crystal	space group	theory	remark	result	experiment
rhombohedral ReSi2CN3	#160	r²SCAN+rVV10	-	cell volume per atom 10.3 Å³/atom	-
tetragonal Hf3GeO8	#121	r2SCAN meta-GGA	-	ε_inf 4.52; lowest zone-center optical phonon frequency 89 1/cm; highest zone-centre phonon wavenumber with the longitudinal-optical (LO) correction 795 1/cm; average frequency of the IR-active modes 168 1/cm	-
trigonal ZrIBr	#164	r²SCAN+rVV10	-	mass per unit volume 5.93 g/cm³; formation energy ΔE_cp relative to the most competing phases 38 meV per atom; cohesive energy of the solid 4.22 eV/atom	-
tetragonal TmPt4Al	#139	DFT (PBEsol)	-	mass per unit volume 17.24 g/cm³; DOS(E_F) 0.26 per eV per atom	-
tetragonal NaScTe2	#141	r2SCAN meta-GGA	-	mass per unit volume 4.73 g/cm³; formation energy ΔE_cp relative to the most competing phases 84 meV per atom; cohesive energy of the solid 3.74 eV/atom	-
orthorhombic YbMgGe	#62	r2SCAN meta-GGA	-	E_f -0.66 eV/atom	-
orthorhombic BSeCl	#38	HSE06 hybrid DFT	-	theoretical minimum direct energy gap 2.74 eV	-
tetragonal ScGaAl2	#123	phonons alone in r²SCAN, at 300 K	-	electron mean free path λ at room temperature (r2SCAN) 18.0 nm	-
monoclinic Mg11Cu8Sn5Sb6	#5	r2SCAN meta-GGA	-	cell volume per atom 21.1 Å³/atom	-
SnSbTe	P-3m1	r2SCAN meta-GGA	-	mass per unit volume 6.53 g/cm³; cohesive energy of the solid 2.77 eV/atom; DOS(E_F) 0.059 per eV per atom	-
BaMgGe2	Pnma	DFT (PBEsol)	-	E_f -0.54 eV/atom	-
monoclinic AsTeIO7	#7	r²SCAN+D4	-	cell volume per atom 14.4 Å³/atom	-
CsTlF2	Fm-3m	r²SCAN+rVV10	-	mass per unit volume 7.42 g/cm³; formation energy ΔE_cp relative to the most competing phases 119 meV per atom; cohesive energy of the solid 3.51 eV/atom	-
tetragonal Zr4P4S	#87	r²SCAN, from the optical spectrum	-	ħω_p (Drude) 4.18 eV	-
CsNa2AsS4	I-42m	r²SCAN, of the electrons alone, at long wavelengths	-	birefringence δ 0.016; index of refraction 1.895	-
tetragonal Zr2PdSb3	#115	phonons alone in r²SCAN, at 300 K	-	electron MFP at room temperature 5.4 nm	-
Ti2CBr2	P-3m1	r²SCAN+rVV10	-	net spin moment 0.00 Bohr magnetons per atom	-
rhombohedral Ba3Ge2O4Te3	#160	r²SCAN with independent particles and G0W0's gap, where absorption reaches 1 per μm	0.52 eV above the gap	absorption onset (α = 1 μm⁻¹) 3.63 eV	-
triclinic Hf3H2F10	#2	r2SCAN meta-GGA	-	E_f -3.39 eV/atom	-
rhombohedral CuAu3S2	#166	HSE06 hybrid DFT	-	theoretical electronic band gap 2.70 eV	-
half-Heusler lithium zinc nitride	-	HSE06 hybrid DFT	-	theoretical electronic band gap 1.90 eV	band gap = 1.98 eV (photoacoustic spectroscopy)
hexagonal NaBaPdH3	#194	r2SCAN meta-GGA	-	net spin moment 0.00 Bohr magnetons per atom	-
CuAuS	Cmcm	HSE06 hybrid DFT	-	theoretical electronic band gap 0.70 eV	-
TeSe2	C2	optB86b-vdW	-	mass per unit volume 5.77 g/cm³; formation energy ΔE_cp relative to the most competing phases -9 meV per atom	-